r²SCAN+rVV10 run on O₄TeZn [Pbcn, #60] finished: volume = 11.1 Å³/atom
r2SCAN run on KBC₆H₂ [C2/m, #12] finished: volume = 14.1 Å³/atom
r2SCAN run on Li2Sr2Mg2SiTeSe2 [P-3m1] finished: volume = 25.6 Å³/atom
r²SCAN+rVV10 run on dicalcium stannide [Pnma, #62] finished: volume = 31.3 Å³/atom
r2SCAN run on InO₄Pa [C2/c, #15] finished: volume = 12.9 Å³/atom
r2SCAN run on cubic double perovskite barium magnesium tungstate finished: volume = 13.3 Å³/atom; vs experiment: volume = 13.35 Å³/atom (diffraction)
r2SCAN run on Pt₉Sc₅Si₇ [P-6, #174] finished: volume = 15.9 Å³/atom
PBEsol run on Hf₃N₅RbTi [R3m, #160] finished: volume = 12.6 Å³/atom
r2SCAN run on Zr2RhPt7 [Cmmm] finished: volume = 15.9 Å³/atom
r²SCAN+U run on NbWO5 [C2/m] finished: volume = 13.8 Å³/atom
r2SCAN run on Al₁₅O₂₄W [R32, #155] finished: volume = 8.7 Å³/atom
r²SCAN+rVV10 run on Ba₂HHg₂Nd₂ [I-4, #82] finished: volume = 31.1 Å³/atom
r2SCAN run on AlCaMg₃NO₄ [R3m, #160] finished: volume = 10.0 Å³/atom
r²SCAN+rVV10 run on Sb₄ScY₃ [Pm-3m, #221] finished: volume = 28.6 Å³/atom
PBEsol run on HfMg₅Na₂Ru₄Ta₄ [P4mm, #99] finished: volume = 19.4 Å³/atom
r2SCAN run on Ag₂AlLaS₄ [I222, #23] finished: volume = 21.6 Å³/atom
r²SCANh run on O₃RbRe [Cmmm, #65] finished: volume = 13.4 Å³/atom
r2SCAN run on KBeN [Cmce] finished: volume = 13.5 Å³/atom
HSE06 run on BO₄Rb₃ [P2₁/c, #14] finished: volume = 19.4 Å³/atom
r²SCAN+rVV10 run on Cs₂GeSb₂ [Ibam, #72] finished: volume = 43.3 Å³/atom
PBEsol run on BNiW [Pnma, #62] finished: volume = 10.2 Å³/atom
r²SCAN+rVV10 run on zirconium silicon selenide [P4/nmm, #129] finished: volume = 18.5 Å³/atom; vs experiment: volume = 18.30 Å³/atom (diffraction)
r2SCAN run on BCu₁₅Gd₁₆O₄₈ [C2/m, #12] finished: volume = 10.9 Å³/atom
HSE06+D3 run on ZnGaPS [R3m] finished: volume = 19.5 Å³/atom
r2SCAN run on CsNi32Al22Te2 [P4/mmm] finished: volume = 12.8 Å³/atom
r2SCAN run on Al₃C₃Y [P-31m, #162] finished: volume = 13.3 Å³/atom
r2SCAN run on Na2CdGeO4 [Pc] finished: volume = 14.5 Å³/atom
r2SCAN run on Zr2GeSi3 [Pmma] finished: volume = 17.1 Å³/atom
r²SCAN+rVV10 run on InKTe₂ [R-3m, #166] finished: volume = 33.5 Å³/atom; vs experiment: InKTe2 (I4/mcm): volume = 33.53 Å³/atom (diffraction)
r²SCAN+rVV10 run on NiPt₂ [P-3m1, #164] finished: volume = 14.0 Å³/atom
r2SCAN run on Cs₂₀Cu₈Li₂MoNb₈Te₄₀Ti [C2, #5] finished: volume = 40.9 Å³/atom
r²SCAN+rVV10 run on Cs12Ag5BiAuTa5Te22Se2 [C2] finished: volume = 39.8 Å³/atom